First-principles data

DFT (PBE) run on antiperovskite La3InN, under 1 GPa pressure finished: V/N = 26.8 Å³/atom [measured: La3InN (Pm-3m) at ambient pressure: volume = 26.96 Å³/atom (diffraction)]
DFT (PBE) run on α-sodium trioxovanadate(V), (001) in-plane biaxial strain of +1% finished: unit-cell parameter a = 10.94 Å, cell length b = 9.886 Å, unit-cell parameter c = 5.960 Å, calculated density = 2.685 g/cc, mean NN distance = 1.836 Å, min. Na–1NN distance = 2.393 Å [measured: NaVO3 (C2/c): a = 10.543, b = 9.458, c = 5.876 Å (powder XRD, on the paper's own axes); unstrained NaVO3 (α, monoclinic, C2/c): density = 2.91 g/cm³ (single crystal, calculated from measured cell, X-ray density)]
MACE-MPA-0 (machine-learned potential) run on potassium tantalum oxide (KTaO3) in R3m finished: V/N = 13.1 Å³/atom [measured: KTaO3 (Pm-3m): volume = 12.69 Å³/atom (298 K, diffraction)]
DFT (PBE) run on Ag3In5Sn3Sb in Amm2 (remark: doubtful: it includes the strain energy of another functional's geometry) finished: E_f = 0.04 eV/atom
DFT (PBEsol) run on Au5Ga in R32 finished: V/N = 16.8 Å³/atom
DFT (PBEsol) run on silver(I) chloride (AgCl) in P63mc (remark: without LO-TO splitting) finished: ω_max(Γ) = 211 cm-1 [measured: AgCl (Fm-3m): highest zone-centre phonon = 105 cm⁻¹ (290 K, far-infrared reflection)]
DFT (PBEsol) run on cerium hexaboride (CeB6) in Pm-3m finished: largest atomic spin magnetic moment = 0.634 Bohr magnetons [measured: ordered moment = 0.7 μB (CaB6 type, for Ce, 1.3 K)]
optB88-vdW run on lithium tantalate (LiTaO3) in Cmcm finished: theoretical min. direct gap = 3.629 eV [measured: LiTaO3 (R3c): smallest direct gap = 4.9 eV (298 K)]
HSE06@PBE run on InGaAlN3 in Cmc21, (010) in-plane biaxial strain of +1% finished: theoretical min. direct gap = 2.531 eV
DFT-LDA run on WMoGeSi3 in Cm, (001) in-plane biaxial strain of +2% finished: theoretical band gap = 0.00 eV
SCAN run on MoO2 in I41/amd (remark: doubtful: it includes the strain energy of another functional's geometry) finished: E_f = -1.94 eV/atom [measured: MoO2 (P21/c): formation enthalpy = -588.7 kJ/mol (298 K)]
rigid-ion Morse (force field) run on cobalt(II) orthosilicate (Co2SiO4) in Fd-3m, under uniaxial strain of -1% in the [001] direction finished: energy difference ΔE with respect to the unstrained lattice = 0.627 meV atom⁻¹, applied uniaxial stress (σ > 0 for tension) = -2.091 GPa
r2SCAN meta-GGA run on Pt3NiSiGe3 in Pm finished: theoretical band gap = 0.00 eV
DFT (PBE) run on Ga5P4As in R3m finished: V/N = 21.4 Å³/atom
HSE06@PBE run on Mo2SeTe3 in P3m1, under uniaxial strain of +2% in the [0001] direction finished: theoretical band gap = 1.10 eV
SevenNet-0 (machine-learned potential) run on Ga2Ni2Sn in P4/mbm (remark: without LO-TO splitting) finished: ω_max(Γ) = 231 cm-1
DFT-LDA run on Cd2SSe in P3m1, under uniaxial strain of +1% in the [0001] direction finished: lowest zone-center optical phonon frequency (negative if imaginary) = 39.48 cm-1
DFT (PBEsol) run on Ti3VO8 in C222, under uniaxial strain of -2% in the [100] direction finished: largest atomic spin magnetic moment = 0.841 Bohr magnetons, energy difference ΔE with respect to the unstrained lattice = 2.321 meV atom⁻¹, applied uniaxial stress (σ > 0 for tension) = -3.231 GPa
MACE-MPA-0+D3(BJ) (machine-learned potential) run on In4TeSeS2 in P3m1 finished: elastic tensor component C44 = 6.65 GPa, Voigt-Reuss-Hill Poisson ratio ν_VRH = 0.289
DFT (PBE) run on Cs3NiF5 in P4/mbm finished: V/N = 23.4 Å³/atom
MACE-MPA-0 (machine-learned potential) run on MnFeCo3Ni3 in R-3m finished: E_f = -0.04 eV/atom
r2SCAN meta-GGA run on CuBiTe2 in R-3m finished: mean density of states in a window of roughly ±0.2 eV centred on EF = 0.259 states/eV per atom, average band velocity magnitude at EF = 6.105 10⁵ m/s
DFT (PBEsol) run on Ag2S in Cmcm finished: theoretical band gap = 0.97 eV [measured: Ag2S (P21/c): band gap = 0.9 eV (300 K)]
MACE-MPA-0 (machine-learned potential) run on Y4BiAsO4 in C2/m, under uniaxial strain of -1.5% in the [010] direction finished: energy difference ΔE with respect to the unstrained lattice = 1.151 meV atom⁻¹, applied uniaxial stress (σ > 0 for tension) = -1.250 GPa